DFT results

Task: estimate the DFT (r2SCAN) result for KBaHfNbO6 (space group F-43m).
Answer: ρ 6.59 g/cm³, energy relative to the most stable decomposition products -7 meV/atom and cohesive energy per atom 6.50 eV per atom

Task: estimate the hybrid DFT (HSE06) result for MgSc2Si2O8 (space group P2_1/c).
Answer: calculated minimum direct energy gap 6.63 eV

Q: What does r2SCAN+rVV10 give for TaIr2AlSb2 (001) (space group I-42d)?
A: The workfunction is 4.09 eV.

Q: What does r2SCAN+rVV10 give for ordered BeSiAs1.5P0.5 (space group C2)?
A: The net magnetization is 0.00 μ_B/atom.

Q: What does r2SCAN+U give for LuWO4 (space group P2/c)?
A: The net magnetization is 0.00 μ_B/atom.

In the lab, RbTaO3 (C2/m) shows a volume of 16.53 Å³/atom (diffraction).
Task: estimate the DFT-PBEsol result for RbTaO3 (space group Pm-3m).
Answer: average volume per atom 13.0 Å³/atom

Task: estimate the r2SCAN+rVV10 result for Mg3Be4Te7 (space group P21).
Answer: average volume per atom 26.7 Å³/atom

Q: What does DFT (r2SCAN) give for Lu2(CN2)3 (space group P6/mmm)?
A: The ρ is 4.24 g/cm³, the energy relative to the most stable decomposition products is 30 meV/atom and the cohesive energy per atom is 6.36 eV per atom.